Calculated properties

Experiment gives InAs (F-43m) a volume of 27.79 Å³/atom (diffraction). r²SCAN gives indium arsenide (InAs) an average volume per atom of 28.5 Å3/atom.
r2SCAN+rVV10 predicts that lead actinium scandium sulfide (PbAc2Sc2S7) [Cmc2_1, No. 36] has an average volume per atom of 25.4 Å3/atom.
r²SCAN predicts that the (111) surface of Ta6NiOs [Pm-3] (no spin) has a work function φ of 3.89 eV.
r²SCAN predicts that gold tantalum nitride (AuTaN2) [R-3m, No. 166] has a ρ of 12.61 g/cm3, an energy above the convex hull of competing phases of 255 meV per atom and a cohesive energy of 5.80 eV atom⁻¹.
r2SCAN+rVV10 predicts that Sb3AsTe2 [P-3m1, No. 164] has a total magnetic moment per atom of 0.00 μB per atom.
HSE06 predicts that Mg4PoSe3 [Pmn2_1, No. 31] has a calculated electronic band gap of 2.88 eV.
HSE06 predicts that Lu2O2(O2) [C2/m, No. 12] has a calculated E_g^dir of 5.96 eV.
r2SCAN+U gives manganese oxide (Mn7O8) [Fm-3m, No. 225] a calculated E_g^dir of 1.39 eV.
r²SCAN gives the hydrogen interstitial in calcium lead antimonide (CaPb2Sb2) [R-3m, No. 166] (remark: in a cell of 15 atoms) a binding energy (BE) of one additional H atom of -1.31 eV and an effective volume of one added hydrogen atom of 11.3 Å^3.
Experiment gives MnPt3 (AuCu3 type, Pm-3m) a saturation magnetisation of 0.5 T (293 K). Experiment gives MnPt3 (phase not stated) an ordered moment of 3.6 μB (for Mn, 77 K, atomically ordered). r²SCAN gives MnPt3 [I4/mmm] a largest atomic magnetic moment of 4.02 μ_B, a saturation magnetization of 0.00 T, an absolute spin polarisation at the Fermi level of 0.00 % and an energy change from FM to the most stable non-FM ordering of -89.5 meV per magnetic atom.
r²SCAN gives a La8LuSc7SbAsSe12S8Br2(10-1) slab [P1, No. 1] a specific surface energy of 0.63 J/m2.
r²SCAN gives pyrite-type zinc disulfide a ΔE_f of -0.51 eV atom⁻¹.
r2SCAN+rVV10 gives PbMgIn4Al4F30 [P-1, No. 2] a ρ of 4.67 g/cm3, an energy above the convex hull of competing phases of 9 meV per atom and a cohesive energy of 4.68 eV atom⁻¹.
r²SCAN gives Ag6GeO4(SO4) [I4_1/amd, No. 141] a ΔE_f of -0.86 eV atom⁻¹.
the study of a defect (r2SCAN+rVV10, against HSE06's band edges) predicts that Tc on Hg's site in MgHg3Se4 [P-43m] has a defect formation energy at mid-gap under the most favorable growth conditions of 1.70 eV.
r²SCAN predicts that KW5ReAsTe7 [P1, No. 1] has a ρ of 9.07 g/cm3, an energy above the convex hull of competing phases of 115 meV per atom, a cohesive energy of 4.61 eV atom⁻¹ and a DOS at the Fermi level of 0.35 per eV per atom.